Q: What does M06-SX give for trigonal AlSiCN (space group P3m1)?
A: The calculated maximum gap around the Fermi energy is 4.529 eV and the calculated HOMO-LUMO gap is 4.529 eV.

Q: What does BLYP give for monoclinic ZnSr<sub>2</sub>NSb (space group P2<sub>1</sub>/m)?
A: The calculated maximum gap around the Fermi energy is 0.497 eV and the calculated HOMO-LUMO gap is 0.497 eV.

Q: What does HSE06 give for a neutral oxygen-site vacancy (site 4 of 8) in rhombohedral Zn<sub>7</sub>MgO<sub>8</sub> (space group R3m) (48 atoms per supercell)?
A: The calculated maximum gap around the Fermi energy is 1.848 eV and the calculated HOMO-LUMO gap is 1.848 eV.

Q: What does r2SCAN give for fluorine-site chlorine in trigonal AlMnTlF<sub>6</sub> (space group P312) (1/18 substitution)?
A: The calculated maximum gap around the Fermi energy is 3.637 eV and the calculated HOMO-LUMO gap is 3.637 eV.

Task: estimate the HSE06 result for selenium-site phosphorus (site 5 of 6) in monoclinic Zn<sub>2</sub>Cd<sub>2</sub>Se<sub>3</sub>Te (space group Pm) (1/12 substitution) (remark: doubtful: a missing or small moment may come from starting with too little spin, or none).
Answer: calculated maximum gap around the Fermi energy 1.121 eV, total magnetic moment per cell 0.000 μ_B and maximum spin magnetic moment on a single atom 0.000 μ_B

Task: estimate the HSE06 result for neutral tin on the zinc site (site 1 of 2) in tetragonal SnZn<sub>2</sub>SiN<sub>4</sub> (space group I-4) (40 atoms per supercell).
Answer: calculated maximum gap around the Fermi energy 2.172 eV and calculated HOMO-LUMO gap 0.485 eV

Q: What does DD-r2SCANH give for neutral zirconium on the tin site (site 3 of 4) in trigonal Sn<sub>4</sub>ZrS<sub>4</sub>Se<sub>6</sub> (space group P3m1) (45 atoms per supercell)?
A: The calculated maximum gap around the Fermi energy is 1.238 eV and the calculated HOMO-LUMO gap is 1.238 eV.

Task: estimate the HISS result for tetragonal Al<sub>7</sub>GaP<sub>8</sub> (space group P-42m).
Answer: calculated maximum gap around the Fermi energy 2.620 eV and calculated HOMO-LUMO gap 2.620 eV

Q: What does HSE06 give for magnesium-site iridium in B4 magnesium selenide (Ir doping level: 6.25%)?
A: The calculated maximum gap around the Fermi energy is 2.129 eV, the calculated HOMO-LUMO gap is 2.129 eV, the total magnetic moment per cell is 3 μ_B and the maximum spin magnetic moment on a single atom is 1.802 μ_B.
When undoped MgSe (zinc blende, F-43m) is measured, the band gap is 4.05 eV (300 K).

Q: What does DD-RSH-CAM give for a neutral oxygen-site vacancy (site 3 of 4) in triclinic Zn<sub>2</sub>CuP<sub>2</sub>O<sub>8</sub> (space group P-1) (26 atoms per supercell) (remark: doubtful)?
A: The calculated maximum gap around the Fermi energy is 5.574 eV.

Q: What does DD-r2SCANH give for monoclinic Al<sub>2</sub>Ga<sub>2</sub>NP<sub>3</sub> (space group Pm)?
A: The calculated maximum gap around the Fermi energy is 1.669 eV and the calculated HOMO-LUMO gap is 1.669 eV.

Q: What does LDA give for zirconium-site hafnium in half-Heusler PdZrGe (space group F-43m) (1/8 substitution)?
A: The calculated maximum gap around the Fermi energy is 0.651 eV and the calculated HOMO-LUMO gap is 0.651 eV.

Q: What does HSE06 give for sulfur-site chlorine (6-fold site) in orthorhombic Mg<sub>2</sub>RaS<sub>3</sub> (space group Immm) (1/27 substitution)?
A: The calculated maximum gap around the Fermi energy is 3.030 eV and the calculated HOMO-LUMO gap is 0.000 eV.

Task: estimate the HSE06 result for tellurium-site phosphorus (site 3 of 6) in rhombohedral Zn<sub>3</sub>Cd<sub>4</sub>SeTe<sub>6</sub> (space group R3m) (1/18 substitution) (remark: doubtful).
Answer: calculated maximum gap around the Fermi energy 1.279 eV

Task: estimate the GW (G₀W₀@r2SCAN) result for wolframite-type scandium niobate (space group P2/c).
Answer: calculated maximum gap around the Fermi energy 5.277 eV and calculated HOMO-LUMO gap 5.277 eV
As measured, ScNbO4 (P2/c) has a band gap of 4.8 eV (monoclinic wolframite-type, powder, UV-vis diffuse reflectance).

Q: What does evGW0@r2SCAN give for monoclinic B<sub>5</sub>N<sub>2</sub>PAs<sub>2</sub> (space group Cm)?
A: The calculated maximum gap around the Fermi energy is 1.448 eV and the calculated HOMO-LUMO gap is 1.448 eV.

Task: estimate the DD-r2SCANH result for selenium-site antimony (site 2 of 2) in orthorhombic Pb<sub>8</sub>SSe<sub>6</sub>Te (space group Cmmm) (1/12 substitution).
Answer: calculated maximum gap around the Fermi energy 0.373 eV and calculated HOMO-LUMO gap 0.000 eV

Task: estimate the MS-PBEl result for the neutral cadmium self-interstitial in triclinic Cd<sub>7</sub>MgS<sub>4</sub>Se<sub>4</sub> (space group P1) (32 atoms per supercell).
Answer: calculated maximum gap around the Fermi energy 0.873 eV and calculated HOMO-LUMO gap 0.000 eV

Q: What does HSE06 give for magnesium-site gallium in orthorhombic Cu<sub>2</sub>MgSiS<sub>4</sub> (space group Pmn2<sub>1</sub>) (1/4 substitution) (remark: doubtful)?
A: The calculated maximum gap around the Fermi energy is 1.054 eV.
When undoped Cu2MgSiS4 (orthorhombic, Pmn21) is measured, the band gap is 3.2 eV.

Task: estimate the HSE06 result for cubic TiSiO<sub>4</sub> (titanium orthosilicate) (space group F-43m).
Answer: calculated maximum gap around the Fermi energy 5.846 eV and calculated HOMO-LUMO gap 5.846 eV

Q: What does DD-r2SCANH give for selenium-site vanadium in orthorhombic CaSeO<sub>4</sub> (calcium selenate) (space group Cmce) (1/4 substitution) (remark: doubtful)?
A: The calculated maximum gap around the Fermi energy is 4.721 eV.

Q: What does DD-PBE0 give for monoclinic MnLaF<sub>5</sub> (space group C2/c) (remark: not the ground state)?
A: The calculated maximum gap around the Fermi energy is 7.702 eV, the calculated HOMO-LUMO gap is 7.702 eV and the maximum spin magnetic moment on a single atom is 4.452 μ_B.

Q: What does HSE06 give for zinc-site gallium in cubic Zn<sub>3</sub>BeTe<sub>4</sub> (space group P-43m) (1/12 substitution)?
A: The calculated maximum gap around the Fermi energy is 1.681 eV and the calculated HOMO-LUMO gap is 0.000 eV.

Task: estimate the HSE06 result for Hf substituting for Y in a sheet of Y2CI2 (1 in 14).
Answer: calculated maximum gap around the Fermi energy 1.155 eV and calculated HOMO-LUMO gap 0.000 eV

Q: What does HSEsol give for tetragonal CrCuSr<sub>2</sub>O<sub>3</sub>S (space group P4/nmm)?
A: The calculated maximum gap around the Fermi energy is 2.462 eV, the calculated HOMO-LUMO gap is 2.462 eV and the maximum spin magnetic moment on a single atom is 2.481 μ_B.

Q: What does HSE06+D3(BJ) give for carbon-site gallium (site 3 of 4) in triclinic AgC<sub>4</sub>NH<sub>3</sub>I (space group P-1) (1/16 substitution) (remark: doubtful)?
A: The calculated maximum gap around the Fermi energy is 1.288 eV.
As measured, undoped AgC4NH3I (P-1) has an optical gap of 2.92 eV (powder, diffuse reflectance).

Task: estimate the r2SCAN result for a two-dimensional (2D) nanosheet of Ge<sub>6</sub>SnSe<sub>8</sub>.
Answer: calculated maximum gap around the Fermi energy 0.939 eV and calculated HOMO-LUMO gap 0.939 eV

Task: estimate the HSE06 result for cubic CrInCs<sub>2</sub>Br<sub>6</sub> (space group Fm-3m) (remark: not the ground state).
Answer: calculated maximum gap around the Fermi energy 1.660 eV, calculated HOMO-LUMO gap 1.660 eV and maximum spin magnetic moment on a single atom 3.091 μ_B

Task: estimate the N12 result for zirconium-site ruthenium in monoclinic ZrGeO<sub>4</sub> (zirconium germanate) (space group C2/c) (1/4 substitution).
Answer: calculated maximum gap around the Fermi energy 0.988 eV and calculated HOMO-LUMO gap 0.000 eV

Task: estimate the HSE06 result for rhombohedral LaK<sub>2</sub>RbBr<sub>6</sub> (space group R3).
Answer: calculated maximum gap around the Fermi energy 5.885 eV and calculated HOMO-LUMO gap 5.885 eV

Task: estimate the r2SCAN+D3(BJ)-ATM result for a two-dimensional (2D) nanosheet of PtSn<sub>2</sub>HfSe<sub>8</sub>.
Answer: calculated maximum gap around the Fermi energy 1.081 eV and calculated HOMO-LUMO gap 1.081 eV

Task: estimate the SCAN+rVV10 result for tetragonal Al<sub>3</sub>In<sub>2</sub>Sb<sub>5</sub> (space group I-4m2).
Answer: calculated maximum gap around the Fermi energy 0.798 eV and calculated HOMO-LUMO gap 0.798 eV